First-principles data

Cd1 Hg1 Se2 Te2 Zn2 (Cmm2, orthorhombic) by HSE06@PBE => calculated E_gap 0.91 eV
Ga2 In2 Se1 Te3 (Fmm2, orthorhombic), -1.5% biaxial strain parallel to (001) by SCAN => calculated E_gap 0.00 eV
spinel cadmium chromium sulfide (Fd-3m, cubic), +2.25% biaxial strain parallel to (001) by PBE0 => calculated E_gap 2.65 eV [measured: unstrained CdCr2S4 (spinel, Fd-3m): optical gap 1.6 eV (298 K)]
Mo3 S8 W1 (Imm2, orthorhombic), +1% biaxial strain parallel to (010) by LDA => calculated E_gap 0.69 eV
lead metaantimonate (P-31m, trigonal), +1.5% biaxial strain parallel to (11-20) by r2SCAN0 (remark: doubtful: the step to a band edge, which was taken from another method's bands, may not hold here) => calculated E_gap 4.28 eV [measured: PbSb2O6 (P-31m): optical gap 3.54 eV (taking the edge as indirect, at an unstated temperature, by diffuse reflectance, on a powder)]
O4 Rb1 Ti1 Y1 (I4mm, tetragonal) by HSE06 => calculated E_gap 4.14 eV
1T-HfSe2 (P-3m1), +1.6% uniaxial strain along [11-20] by GW (G0W0 from PBE) => calculated E_gap 0.90 eV [measured: unstrained HfSe2 (CdI2 type, P-3m1): band gap 1.13 eV (indirect, optical absorption)]
As1 Br2 Pb2 Rb1 (P-6m2, hexagonal) by HSE03 => calculated E_gap 0.39 eV
silver tantalate (R-3c, rhombohedral) by HSE06@PBE => calculated E_gap 3.75 eV
monoclinic hafnium dioxide (P21/c, monoclinic), +0.8% axial strain in the [010] direction by PBEsol => calculated E_gap 3.88 eV [measured: unstrained HfO2 (monoclinic, P21/c): band gap 6.0 eV (approximate)]
Al1 Ga3 N5 Tl1 (R3m, rhombohedral) by HSE06 => calculated E_gap 0.79 eV
Au1 Ge8 Hg1 (C222, orthorhombic) by PBEsol => calculated E_gap 0.00 eV
strontium tellurite (P21/m, monoclinic), lattice fixed to that of BaTeO3 by BLYP => calculated E_gap 2.61 eV
Hg1 S2 Zn1 (P-4m2, tetragonal), +1.5% axial strain in the [100] direction by GLLB-SC => calculated E_gap 1.44 eV
B3P2As (I-4m2) by GW (G0W0 from PBE) => calculated E_gap 1.80 eV
La2O2Te (I4/mmm), on the lattice of Gd2O2Te by HSE06 => calculated E_gap 2.84 eV
Ag4 Ni1 Pd1 Sn2 (P-4m2, tetragonal), strained +4.5% in shear between [001] and [110] by PBE => calculated E_gap 0.00 eV
Se4 Sn3 Te2 (C2/m, monoclinic), under 1.5 GPa pressure by r2SCAN => calculated E_gap 0.21 eV
Ca1 O1 Pd1 S1 (Pmmm, orthorhombic) by PBE+U => calculated E_gap 0.00 eV
Mg2 S1 Se3 Zn2 (P3m1, trigonal), +1% (0001) biaxial strain, out-of-plane dimension fixed by PBE0@PBE => calculated E_gap 3.57 eV
α-quartz GeO2 (P3221) by PBEsol => calculated E_gap 3.37 eV [measured: band gap 6.6 eV (hexagonal, quartz type)]
Al2 La1 O6 Y1 (P-3m1, trigonal), lattice fixed to that of YLuAl2O6 by PBE => calculated E_gap 3.89 eV
Be1 Co2 Ti1 (Fm-3m, cubic), +2.25% (110) biaxial strain, out-of-plane dimension fixed by PBEsol => calculated E_gap 0.00 eV
Al5 As1 P1 Sb3 (R3m, rhombohedral) by r2SCAN => calculated E_gap 0.74 eV
rhombohedral molybdenum(IV) sulfide, +1% (0001) biaxial strain, out-of-plane dimension fixed by r2SCAN => calculated E_gap 0.86 eV
Ba1 O4 Sn3 (Cm, monoclinic) by HSE06@PBE => calculated E_gap 1.42 eV
GeBiSb3Te7 (P3m1) by PBE => calculated E_gap 0.18 eV
B4 C4 Ca1 Ti1 (P4/m, tetragonal), -3% biaxial strain parallel to (001) by LDA => calculated E_gap 0.00 eV
Ba1 N2 Ti1 (P-6m2, hexagonal) by PBE => calculated E_gap 0.00 eV
B1 Ga3 In2 Sb6 (P3m1, trigonal) by HSE06 => calculated E_gap 0.00 eV
Al1 In2 N6 Y3 (P4mm, tetragonal) by HSE03 => calculated E_gap 1.15 eV
PdPtSbSn (P3m1) by LDA => calculated E_gap 0.00 eV